As measured, unstrained ZrS2 (1T, P-3m1) has a band gap of 1.7 eV. RS-DDH gives hexagonal ZrS2 [P63mc] (-4.5% biaxial strain in the (0001) plane, other dimensions held) a calculated E_gap of 1.06 eV. r2SCAN gives cubic VPd3Se4 [P-43m] a calculated E_gap of 0.00 eV. HSEsol predicts that tetragonal CoAgSn4 [P4/mmm] has a calculated E_gap of 0.00 eV. MS-B86bl gives MoSi2-type Ti2Pd [I4/mmm] (-1.5% biaxial strain in the (100) plane) a calculated E_gap of 0.00 eV. HISS predicts that tetragonal Pt4SeS3 [I-42m] has a calculated E_gap of 2.25 eV. HSE06 gives tetragonal Fe6SnGe [P4/mmm] (on the lattice of Fe6GaGe) (remark: doubtful: it relaxed to a cell whose proportions differ from the given one's by over 8%) a calculated E_gap of 0.00 eV. r2SCAN+D3(BJ) gives rhombohedral In4Se3S [R3m] (+1% biaxial strain in the (0001) plane) a calculated E_gap of 0.73 eV. HSEsol predicts that hexagonal Ti6AgSn2 [P-62m] has a calculated E_gap of 0.00 eV. Experiment gives ZnSe (F-43m) a band gap of 2.69 eV (direct). revPBE0 predicts that sphalerite ZnSe has a calculated E_gap of 3.18 eV. HSE06 gives rhombohedral LuScB2O6 [R-3] (+1% uniaxial strain along [0001]) a calculated E_gap of 6.57 eV. r2SCAN predicts that monoclinic Te2SeSO8 [Cm] (+3% biaxial strain in the (010) plane) has a calculated E_gap of 3.41 eV. r2SCAN predicts that hexagonal Zr6BSi2 [P-62m] has a calculated E_gap of 0.00 eV. r2SCAN predicts that tetragonal MgCd2HgTe4 [I-42m] has a calculated E_gap of 1.19 eV. M06-SX gives W2Nb2Te5Se3 [Pm] a calculated E_gap of 0.00 eV. WC predicts that monoclinic AgGaSe2O8 [C2/m] (-3% biaxial strain in the (001) plane) has a calculated E_gap of 1.56 eV. HSE06 gives InGaAl2N4 [C2/m] (at 12 GPa) a calculated E_gap of 3.81 eV.